Simulation summary

monoclinic Co4Fe3Cr5S16 (P2, #3) was studied in r2SCAN, where its magnetic moment equals 0.4 μB per atom.

As measured, BiCdO2I (alloy, I4/mmm) has a band gap of 2.52 eV (nanostructure, optical absorption edge). Within HSE06, orthorhombic BiCdO2I (Amm2, #38) is found to have a calculated VBM–CBM gap of 2.6 eV.